## LiCdO2 (R-3m)
vdW-DF-C09 results
remark: doubtful: it includes the strain energy of another functional's geometry
enthalpy of formation: -1.28 eV per atom

## Hf2TiSnS8 (Cm)
PET-MAD-S 1.6+D3(BJ) (machine-learned potential) results
G_VRH: 23.17 GPa
Hill-averaged Young's modulus: 57.38 GPa
Voigt-Reuss-Hill Poisson ratio ν_VRH: 0.238

## rock-salt TiN (Fm-3m), (110) surface, 7.4 Å film
WC results
remark: doubtful: it includes the strain energy of another functional's geometry
E_surf: 3.19 J m⁻²

## MgNiO2 (R-3m), neutral O vacancy (V_O), 28-atom simulation cell, with respect to the elemental phases
DFT (LDA) results
remark: doubtful: it includes the strain energy of another functional's geometry
E_f: 4.46 eV

## ScZnInO4 (R3m), neutral In antisite on the Sc site (In_Sc), +3% biaxial (0001) strain, 28-atom supercell, elemental reference states
DFT (r2SCAN) results
remark: doubtful: it includes the strain energy of another functional's geometry
E_f: 4.91 eV

## CdSb-type ZnSb, Ga-on-Zn substitution (Ga_Zn), doped with 6.25% gallium
AM05 results
theoretical E_LUMO − E_HOMO: 0.000 eV

## Hf2ZrS6 (C2/m), sheet, 2 layers
HSE06@PBE results
E_vac − E_CBM: 4.87 eV

## Li4NH (C2/c), O-on-N substitution (O_N), 1 out of 4
r2SCAN+D3(BJ) results
total magnetic moment per cell: 0.996 Bohr magnetons
maximum local spin moment: 0.023 Bohr magnetons

## Ag(001), 8.0-Å-thick slab
DFT (LDA) results
E_surf: 1.30 J m⁻²
experimental value: Ag (Fm-3m): mean surface energy = 1.14 J/m² (crystal-vapour)

## ordered Mg0.5Zn0.5SiN2 (P21)
DFT (r2SCAN) results
remark: doubtful: it includes the strain energy of another functional's geometry
enthalpy of formation: -1.16 eV per atom

## Nb2WCN2 (P3m1)
PET-OMAD-S (machine-learned potential) results
enthalpy of formation: -0.90 eV per atom

## Cs2Pb2Br3Cl3 (Fmmm)
DFT (LDA) results
electron effective mass m*: 0.19 m_e

## ordered Sn0.5Ge0.5Se0.5Te0.5(11-20) (R3m), 8.4-Å-thick slab
r2SCAN+rVV10 results
E_vac − E_CBM: 4.04 eV

## AsPTe3 (C2/m), 2D form, number of layers: 2
optB86b-vdW results
E_vac − E_VBM: 4.62 eV

## CdZnSnO4 (Pmma), Sb-on-Sn substitution (Sb_Sn), 1 out of 4
DFT (PBE) results
lattice parameter a: 6.285 angstrom
cell parameter along the b axis: 3.313 angstrom
c-axis lattice parameter: 9.130 angstrom
average nearest-neighbor distance at the 6-coordinate dopant site: 2.085 angstrom
volume change per atom: 1.093 %

## SO6I2 (C2/c), 2D form, layer number N = 1
DFT (PBEsol) results
E_vac − E_VBM: 7.41 eV

## BaCd2P2(10-11) (P-3m1), 10.3-Å-thick slab
DFT (PBE) results
theoretical band-gap energy: 0.98 eV
experimental value: bulk BaCd2P2 (P-3m1): band gap = 1.46 eV (powder, photoluminescence)

## PbSnO2 (Pmma)
r2SCAN+rVV10 results
enthalpy of formation: -1.39 eV per atom

## ordered Mg0.375Cd0.625S (Pm)
DFT (LDA) results
crystal density: 3.982 g/cm³
average distance from each atom to its closest neighbor: 2.452 angstrom
lattice parameter a: 7.002 angstrom
cell parameter along the b axis: 4.050 angstrom
c-axis lattice parameter: 13.11 angstrom
interaxial angle β in the conventional cell: 90.01 deg

## Mg2TiGeO6 (R3)
DFT (PBEsol) results
theoretical band-gap energy: 3.25 eV

## LaYO3(11-20) (P-3m1), 7.5-Å-thick slab
hybrid DFT (HSE06) results
theoretical band-gap energy: 3.86 eV

## IrRh2Co9 (P-62m)
revPBE results
mean atomic volume: 12.2 Å³/atom

## Zr2Ga (I4/mcm), (101) surface, 4.2 Å film
DFT (r2SCAN) results
remark: doubtful: it includes the strain energy of another functional's geometry
E_surf: 1.80 J m⁻²

## BaMg2Bi2 (P-3m1), Sn-on-Bi substitution (Sn_Bi), doped with 25% tin
r2SCAN+D3(BJ) results
theoretical largest eigenvalue gap in the neighborhood of the Fermi level: 0.563 eV
theoretical E_LUMO − E_HOMO: 0.000 eV

## fcc Ti(001), 10.3-Å-thick slab
DFT (PBEsol) results
workfunction: 4.11 eV
experimental value: Ti (P63/mmc): work function = 4.33 eV (approximate)

## SnGeSiN4 (Pm), neutral Si antisite on the Sn site (Si_Sn) (site 1 of 2), 28-atom simulation cell, with respect to the elemental phases
vdW-DF-cx results
remark: doubtful: it includes the strain energy of another functional's geometry
E_f: -4.05 eV

## antifluorite Li2Se(111) (Fm-3m), 6.9-Å-thick slab
DFT (PBEsol) results
E_surf: 0.33 J m⁻²

## WGeSi, (110) film, about 14 Å thick, with Ti for the outermost Ge
DFT (PBE) results
workfunction: 4.49 eV

## ordered Sb2Te0.5S2.5, 2D form
HSE06+D3(BJ) results
remark: doubtful
E_vac − E_CBM: 4.01 eV

## HfZrTiGeO8 (Pmmm)
DFT (PBEsol) results
remark: doubtful: it includes the strain energy of another functional's geometry
enthalpy of formation: -2.90 eV per atom

## GeSb2Se4 (R3m), 2D form, layer number N = 1
DFT (LDA) results
remark: doubtful: the gap is so narrow that the bands may be crossed or inverted
theoretical band-gap energy: 0.03 eV

## Ti3MoAl2N2 (P3m1), B-on-N substitution (B_N) (next to 6 Ti), 1 out of 8
DFT (PBE) results
energy of substitution: 2.65 eV